formula; space group; system; functional; result; observed
BaLaAuGa; F-43m; -; MS-PBEl; V/N 29.4 Å³ per atom; -
In2GaN3; P-3m1; -0.75% uniaxial strain along [0001]; PBEsol; "energy relative to the unstrained structure 0.755 meV atom⁻¹; uniaxial stress (tension positive) -2.617 GPa"; -
TaVPd₁₀; C2/m; -; PET-OMat-S (machine-learned potential); "G_Hill 70.25 GPa; Young's modulus (Voigt–Reuss–Hill average) 185.2 GPa; Poisson's ratio νH in the Hill approximation 0.318; polycrystalline P-wave velocity 4.729 km/s; vt (polycrystal) 2.441 km/s; elastic-constant Debye temperature TD 328.4 K"; -
NbZnIn₂; P4/mmm; -; PBEsol; compression modulus 112 GPa; -
GaAl2Sb3; P3m1; at 6 GPa; RS-DDH; computed lowest direct bandgap 1.376 eV; -
CuNb3O8; C2/c; -; HSE06; computed lowest direct bandgap 1.984 eV; CuNb3O8 (P21/c): smallest direct gap 1.45 eV (powder, optical absorption edge)
BaCu2O2; I41/amd; -; r²SCAN; V/N 16.5 Å³ per atom; volume 16.48 Å³/atom (diffraction)
Ti3In; P4/mmm; -; SOGGA; ΔEf -0.13 eV per atom; -